Ba3Co(CN)3 (P63/m): calculated and measured properties

### Highest zone-center phonon (calculated without LO-TO splitting)
| source | value | notes |
|---|---|---|
| r²SCAN | 1755 cm⁻¹ | calculated |
| expt. | 1696 cm⁻¹ | Raman |